Simulation summary

At the PBEsol level, Co4Ru5 (I4/mmm, no. 139) (uniaxial strain ∥ [110]: +1%) shows a volume per atom of 12 Å³/atom.
According to MACE-MPA-0 (machine-learned potential), ScTe (P63/mmc, no. 194) (under biaxial strain of -0.75% in the (10-10) plane) has a volume per atom of 25 Å³/atom. Experiment gives unstrained ScTe (P63/mmc) a volume of 24.71 Å³/atom (293 K, diffraction).